Simulation summary

| Crystal | Space group | Case | measured | Method | Remark | Result |
|---|---|---|---|---|---|---|
| triclinic BiSb2GaTe6 | #1 | Se on the Te site (Se_Te) (site 2 of 6), 1 out of 18 | - | LDA | doubtful: the cells may differ in a second way, such as a distortion that only some of them made, so their differences needn't come from the stated change | substitution energy E_sub -0.31 eV |
| LaTaO4 | Cmc21 | Bi substituting for Ta, 1 in 4 | - | r2SCAN+D3(BJ)-ATM | - | substitution energy E_sub 8.33 eV |
| monoclinic In2Ag3Au4 | #12 | (100)-oriented surface, t_film = 8.8 Å | - | r2SCAN+SOC | - | surface energy γ 0.88 J/m2 |
| rhombohedral Cu2NiCo4 | #160 | (11-20)-oriented surface, t_film = 6.1 Å | - | PBEsol | - | calculated band gap Eg 0.00 eV |
| cubic CoIrZrMg | #216 | Ni on the Co site (Ni_Co), 1 out of 8 | - | r2SCAN | - | mean density of states in a window of roughly ±0.4 eV centred on EF 0.470 states/eV per atom; DOS spin polarization near EF -5.30 %; largest single-site spin moment (m_max) 1.297 μ_B |
| orthorhombic V4C3 | #65 | neutral C interstitial (C_i), 28-atom supercell, C-rich conditions | - | HSE06 | doubtful: it includes the strain energy of another functional's geometry | energy of formation -1.03 eV |
| monoclinic Ga2Au4Ag4Sb | #12 | - | - | PBEsol | - | avg. distance from Au to its 8 NNs 2.841 Å; avg. distance from Ag to its 8 NNs 2.879 Å |
| hexagonal Zn6Y2Ge3 | #189 | (10-10)-oriented surface, t_film = 19.4 Å | - | PBEsol | - | surface energy γ 1.19 J/m2 |
| tetragonal Ni2MoTi3 | #123 | (110)-oriented surface, t_film = 4.4 Å | - | r2SCAN | - | surface energy γ 2.06 J/m2 |
| rhombohedral ordered Cd0.75Zn0.25S | #160 | neutral Cd vacancy defect (Vac_Cd) (site 1 of 3), 32-atom simulation cell | - | LDA | doubtful | total magnetization of the cell 0.498 μ_B; largest single-site spin moment (m_max) 0.174 μ_B |
| trigonal AlGaCu2O4 | #164 | - | CuAl0.5Ga0.5O2 (alloy, R-3m): band gap = 2.84 eV (optical absorption) | LDA | - | calculated width of the largest electronic gap close to EF 1.401 eV; calculated E_gap (HOMO-LUMO) 1.401 eV |
| tetragonal Al4NiY2Si2 | #139 | - | - | PBEsol | - | wavenumber of the lowest-lying optical phonon at the Brillouin zone centre (negative if imaginary) 102.8 cm-1 |
| hexagonal Sn4Mn6LaGe2 | #191 | (10-11)-oriented surface, t_film = 4.1 Å | - | PBEsol | - | mean nearest-neighbour (NN) spacing 2.605 Å; distance between the top and bottom atomic planes of the slab 3.350 Å; shortest interatomic distance 2.460 Å |
| Ti5Rh4Pd | P4/mmm | (101) surface, 11.5 Å film | - | HSE06 | doubtful: it includes the strain energy of another functional's geometry | surface energy γ 2.06 J/m2 |
| rhombohedral ReBaF6 | #166 | (11-20)-oriented surface, t_film = 11.2 Å | - | HSE06 | - | ionisation energy 6.92 eV |
| hexagonal Al5W | #182 | Sb on the W site (Sb_W), 1 out of 8 | - | PBEsol | - | substitution energy E_sub 3.59 eV |